optB88-vdW run on InGaSbAs [P3m1] finished: formation enthalpy = -0.14 eV/atom
GGA-PBE run on Y2Cr3Ge5 [C2/c] finished: total magnetic moment per atom = 0.00 μ_B/atom
HSE run on TiO2 [Fm-3m], at the lattice parameters of HfO2 finished: calculated minimum direct energy gap = 2.836 eV [experiment: unstrained TiO2 (anatase, I41/amd): smallest direct gap 3.98 eV (experiment quoted from earlier work)]
GGA-PBE run on In3Ga3AsSb5 [Cm] finished: average As-site bond length (4 nearest neighbors) = 2.655 angstrom